Calculated properties

Q: What does PBE give for TaTi3Si2Ge2 (space group Pmmm) (ε_biax = -4.5% in the (100) plane)?
A: The calculated electronic band gap is 0.00 eV.

Q: What does HSE06@PBE give for HfSnO4 (space group P2/c)?
A: The calculated electronic band gap is 4.89 eV.

Task: estimate the GW (G₀W₀@PBE) result for half-Heusler ScNiBi.
Answer: calculated electronic band gap 0.50 eV

Task: estimate the r2SCAN0 result for WMoS2Se2 (space group P3m1).
Answer: calculated electronic band gap 1.38 eV
When WMoS2Se2 (alloy, P63/mmc) is measured, the optical gap is 1.74 eV (nanostructure, UV-Vis absorbance).

Q: What does BLYP give for a two-dimensional crystal of ReSnS4?
A: The calculated electronic band gap is 0.00 eV.

Q: What does vdW-DF give for MnFePd (space group Cm) (at the lattice parameters of MnFeNi)?
A: The calculated electronic band gap is 0.00 eV.

Task: estimate the PBE result for Li2Br3 (space group R-3c) (at the lattice parameters of Li2I3).
Answer: calculated electronic band gap 0.00 eV

Task: estimate the PBEsol result for InGa2AlO6 (space group R3) (ε_biax = -1.2% in the (0001) plane).
Answer: calculated electronic band gap 2.75 eV

Q: What does r2SCAN give for ScIn2AlN4 (space group P3m1)?
A: The calculated electronic band gap is 1.34 eV.

Q: What does AM05 give for WHfO4 (space group Cmmm)?
A: The calculated electronic band gap is 0.00 eV.

Q: What does HSE06@PBE give for willemite-II trisilicon tetranitride (space group I-43d) (ε_biax = +2% in the (001) plane)?
A: The calculated electronic band gap is 5.34 eV.
In experiments on unstrained Si3N4 (amorphous), the band gap is 5.0 eV (298 K).

Task: estimate the revTPSS result for PtCuAl4 (space group P4/mmm) (6 GPa).
Answer: calculated electronic band gap 0.00 eV

Task: estimate the HSEsol result for SiGe (space group P3m1).
Answer: calculated electronic band gap 0.96 eV
When Si0.5Ge0.5 (alloy, amorphous) is measured, the optical gap is 1.45 eV (film, hydrogenated a-Si,Ge:H, about 50 at.% Ge, glow discharge, Tauc plot).

Task: estimate the PBE result for Mo2Ru5Co (space group Amm2) (ε_biax = -1% in the (010) plane).
Answer: calculated electronic band gap 0.00 eV

Task: estimate the r2SCAN result for Zr3HfO8 (space group P4/mmm) (4.5 GPa).
Answer: calculated electronic band gap 4.08 eV

Task: estimate the HSE06@PBE result for CsRbPb2Br6 (space group P4/mmm) (on the lattice of CsRbPb2I6).
Answer: calculated electronic band gap 2.76 eV

Q: What does PBEsol give for WC (tungsten monocarbide) (space group P63mc) (ε_biax = -2% in the (0001) plane)?
A: The calculated electronic band gap is 0.00 eV.
When unstrained WC (P-6m2) is measured, the band gap is 0 eV (a metal, no gap).

Q: What does PBEsol give for a two-dimensional crystal of HfNbS4 (+2.4% uniaxial strain along the shortest lattice vector, other dimensions fixed)?
A: The calculated electronic band gap is 0.00 eV.

Q: What does WC give for RuFeTe4 (space group P2/m)?
A: The calculated electronic band gap is 0.00 eV.

Q: What does PBEsol give for Rb2IrF6 (space group P-3m1)?
A: The calculated electronic band gap is 0.00 eV.

Q: What does WC give for ZrTa2N3 (space group C2/m)?
A: The calculated electronic band gap is 0.00 eV.

Task: estimate the HSE06@PBE result for In3GaSe2S2 (space group P3m1).
Answer: calculated electronic band gap 1.30 eV

Q: What does r2SCAN give for W4S3Te5 (space group Pm)?
A: The calculated electronic band gap is 0.00 eV.

Q: What does PBE give for BaSrTi2O6 (space group Cm) (-1.5% biaxial strain in the (001) plane)?
A: The calculated electronic band gap is 1.88 eV.
Measurements on BaSrTi2O6 (alloy, Pm-3m) find a band gap of 3.46 eV (film, optical absorption edge).